Calculated properties

rhombohedral KBr [R3m, #160]
functional: MS0
average volume per atom: 36.7 Å3/atom
measured: KBr (Fm-3m): volume 35.94 Å³/atom (diffraction)

tetragonal MoPd3 [I4/mmm, #139], (100) facet, 5.7 Å thick film
functional: rev-vdW-DF2
work function: 4.99 eV

tetragonal CuAgO2 [I4122, #98]
functional: HSE06
calculated Eg: 0.00 eV

ZnInNO [Pca21], neutral In-on-Zn antisite, 32-atom cell, from the pure elements
functional: LDA
remark: doubtful: it includes the strain energy of another functional's geometry
ΔEf: 0.54 eV

orthorhombic ordered Rb0.25K0.75CO [Amm2, #38]
functional: HSE12
remark: doubtful: it includes the strain energy of another functional's geometry
mixing energy relative to KCO and RbCO in the I4/mmm structure: 4.918 meV per atom

rhombohedral RuNiCu2 [R3m, #160], (11-20) facet, 3.9 Å thick film
functional: r²SCAN
spin polarization near the Fermi level: -27.74 %
highest spin moment of any atom: 1.513 Bohr magnetons

tetragonal Ir4Rh [I4/m, #87], (110) facet, 4.3 Å thick film
functional: HSE06
calculated Eg: 0.00 eV

orthorhombic Cu2CdSiSe4 [Pmn21, #31], Bi on the Si site, 1 in every 4 substituted
functional: LDA
calculated largest Eg near the Fermi energy: 0.459 eV
calculated ε(lowest unoccupied) − ε(highest occupied): 0.000 eV